Compound; Space group; Case; Functional; Remark; Electron affinity (EA) [eV]; measured
corundum-type indium sesquioxide(0001) surface; R-3c; d_slab = 9.7 Å; HSE06; -; 4.7; In2O3 (Ia-3): electron affinity 4.45 eV
copper tungsten sulfide; -; sheet; MS2; -; 4.1; -
wurtzite boron monophosphide(10-10) surface; P63mc; d_slab = 8.3 Å; PBE+D4; -; 4.5; -
InYAl2N4(11-20) surface; P3m1; d_slab = 6.8 Å; PBE; -; 3.0; -
2H-WTe2; P63/mmc; sheet, 3 layers; PBE; -; 3.7; -
tungsten disulphide; -; sheet; HSE06@PBE; -; 3.5; -
AlTaO4; Pbcn; (010) surface, 16.9 Å film; HSE06@PBE; -; 3.1; -
Zn2STe(11-20) surface; P3m1; d_slab = 8.1 Å; HSE06@PBE; -; 3.1; -
hexagonal trisodium antimonide(0001) surface; P63/mmc; d_slab = 14.2 Å; LDA; -; 2.5; Na3Sb (hexagonal, P63/mmc): electron affinity 2.5 eV (n-type photocathode)
PbSiCS; R3m; sheet, 2 layers; PBEsol+D3; doubtful; 3.7; -
Na3In2CoO6(010) surface; C2/m; d_slab = 9.4 Å; PBEsol; -; 3.2; -
BiAlO3(100) surface; C2/m; d_slab = 11.8 Å; PW91; -; 3.5; -
zinc-blende tin monocarbide(110) surface; F-43m; H-passivated thin film, t = 7.1 Å; HSE06@PBE; -; 2.1; -
tungsten(IV) selenide; -; neutral Se-site vacancy (V(Se)) in a sheet, 36-atom host supercell; WC; -; 4.0; -
B1 aluminium nitride(001) surface; -; d_slab = 22.2 Å; PBE; -; 1.3; AlN (wurtzite, P63mc): electron affinity 1.9 eV (298 K)
zirconium orthosilicate(100) surface; I-4m2; d_slab = 3.7 Å; HSE06@PBE; -; 3.0; -
Zn3SeTe2(11-20) surface; P3m1; d_slab = 6.3 Å; RPBE; -; 3.4; -
Cd2P3I(001) surface; C2/c; d_slab = 7.4 Å; PBEsol; doubtful: a missing or small moment may come from starting with too little spin, or none; 4.5; -
Bi4SeTe5; -; sheet; HSE06+D3(BJ); -; 4.4; -
Ge5Si(100) surface; Imm2; H-passivated thin film, t = 6.1 Å; LDA; -; 2.8; -
2H-SiC; P63mc; (10-10) surface, 8.0 Å film, hydrogen-capped; PBEsol; -; 2.2; -
germanium(IV) nitride; -; (0001) film, film thickness ~8 Å; PBE; -; 5.2; -
Sc2GaAlN4(110) surface; P4/mmm; d_slab = 10.8 Å; HSE06; -; 2.9; -
PbI2; Cmce; sheet, 3 layers; rSCAN; -; 3.8; -
In2AsSb; R3m; (11-20) surface, 11.2 Å film; PBEsol; -; 4.1; -
Li4CdP2; R-3m; (11-20) surface, 8.7 Å film; r²SCAN; -; 3.1; -
InSb3Se4TeS; -; sheet; PBEsol; doubtful; 4.8; -
pyrite-type nickel disulphide(110) surface; Pa-3; d_slab = 3.9 Å; r²SCAN; -; 5.4; -
Al3PAsSb(11-20) surface; P3m1; d_slab = 6.2 Å; PBE; -; 5.0; -
alpha-gallia(0001) surface; -; d_slab = 9.0 Å; PBEsol; -; 4.1; Ga2O3 (C2/m): electron affinity 4 eV
indium(III) phosphide(110) surface; -; d_slab = 4.2 Å; r²SCAN; -; 3.5; electron affinity 4.4 eV ((110) face, derived from the photoelectric threshold)
rhombohedral GeSe; R3m; (11-20) surface, 15.7 Å film; TPSS; -; 4.2; GeSe (Pnma): electron affinity 4.27 eV (ionisation energy less the band gap)